When BSb (boron antimonide) (No. 136) ([110], [001] shear strain component = +1.2%) is calculated with r²SCAN, the electron effective mass m* is 0.36 m0.
When Fe$_{3}$Sn (No. 194) (↑↑ spin arrangement) is calculated with GGA-PBEsol, the V/N is 13.2 Å3/atom. In the lab, Fe3Sn (P63/mmc) shows a volume of 13.98 Å³/atom (diffraction).
We ran evGW@r2SCAN on NiMoF6 (R-3) (+2.4% uniaxial strain along [0001], other dimensions held) and found that its computed band gap E$_{g}$ is 4.47 eV.
We ran GGA-PBEsol on Al$_{8}$SiCN$_{4}$S$_{2}$ (No. 38) (-1.5% uniaxial strain parallel to [100]) and found that its N(E) within ~0.4 eV of E$_{F}$ is 0.145 states/eV per atom, its energy relative to the unstrained structure is 1.883 meV per atom and its applied uniaxial stress (σ > 0 for tension) is -2.341 GPa.
When V$_{2}$WMo$_{2}$ (No. 166) is calculated with GGA-PBEsol, the lowest optical-branch frequency at the BZ center (negative for an imaginary mode) is 180.1 1/cm.
When NaSb (No. 14) is calculated with revTPSS, the m$_{h}$* (harmonic average over directions) is 0.700 m0.
When Cd3Mg2Se4Te (R3m) is calculated with r²SCAN, the m$_{h}$* (harmonic average over directions) is 0.359 m0, the G$_{VRH}$ is 15.62 GPa, the Young's modulus E in the Hill approximation is 42.23 GPa, the elastic stiffness coefficient c$_{11}$ is 73.39 GPa and the elastic stiffness coefficient c$_{12}$ is 36.82 GPa.
We ran GW (G0W0 from r2SCAN) on ZnHgSSe (P3m1) and found that its computed minimum direct band gap is 1.168 eV.
We ran DFT-LDA on SnGe$_{4}$Se$_{5}$ (No. 71) (+2% uniaxial strain parallel to [001]) and found that its computed band gap E$_{g}$ is 0.00 eV.
When K$_{3}$SbBr$_{6}$ (No. 225) is calculated with HSE06@PBE, the computed band gap E$_{g}$ is 3.62 eV.
We ran r²SCAN on TiFe$_{2}$Sn (No. 123) and found that its lowest optical-branch frequency at the BZ center (negative for an imaginary mode) is 157.1 1/cm.
When Mg$_{2}$AsN$_{3}$ (No. 36) is calculated with GGA-PBEsol, the electron effective mass m* is 0.27 m0.
We ran r²SCAN on Sr2NiO2ClI (I4mm) and found that its formation energy is -2.22 eV atom⁻¹.
We ran r²SCAN on Nb2Co3Al (P4/mmm) and found that its unit-cell parameter a is 2.776 Å, its lattice parameter c is 10.10 Å, its ρ$_{calc}$ is 8.309 g/cm³, its average nearest-neighbour interatomic distance is 2.552 Å, its minimum first-shell distance around Al is 2.443 Å and its longest center-to-vertex distance in the Al coordination polyhedron is 2.443 Å.
We ran HSE on Ga4BPAs4 (Imm2) and found that its V/N is 20.3 Å3/atom.
We ran DFT-LDA on Ba2ScBiO6 (P4/mmm) (P4/mmm order with 67% unlike pairs) (remark: doubtful: it includes the strain energy of another functional's geometry) and found that its ΔE vs. Fm$\bar{3}$m order is 44.93 meV per atom.
When Ta$_{3}$PdNi$_{2}$ (No. 123) is calculated with GGA-PBEsol (remark: doubtful), the N(E) within ~0.2 eV of E$_{F}$ is 0.948 states/eV per atom.
We ran r²SCAN on Na2BiFeO4 (P2/m) and found that its ρ$_{calc}$ is 6.116 g/cm³, its average nearest-neighbour interatomic distance is 2.207 Å, its unit-cell parameter a is 5.730 Å, its unit-cell edge length b is 3.280 Å, its lattice parameter c is 5.738 Å and its β (conventional cell) is 109.3 degrees.
We ran vdW-DF-C09 on Sn$_{3}$SeTe$_{2}$ (No. 164) and found that its V/N is 30.4 Å3/atom.
When NiAg$_{2}$In$_{3}$ (No. 156) is calculated with SevenNet-l3i5 (machine-learned potential), the lowest optical-branch frequency at the BZ center (negative for an imaginary mode) is 16.21 1/cm.
When NaBaCdSb (No. 216) is calculated with PET-OMat-S+D3(BJ) (machine-learned potential), the lowest optical-branch frequency at the BZ center (negative for an imaginary mode) is 65.21 1/cm.
When HgAl2Po4 (I-4) (+3% biaxial strain in the (001) plane) is calculated with r²SCAN, the computed band gap E$_{g}$ is 0.55 eV.
We ran r²SCAN on Nb$_{6}$Si$_{2}$BC (No. 12) and found that its N(E) within ~0.2 eV of E$_{F}$ is 0.381 states/eV per atom.
We ran r²SCAN on CrNb9 (P4/mmm) (on the lattice of TiNb9) and found that its N(E) within ~0.2 eV of E$_{F}$ is 1.478 states/eV per atom.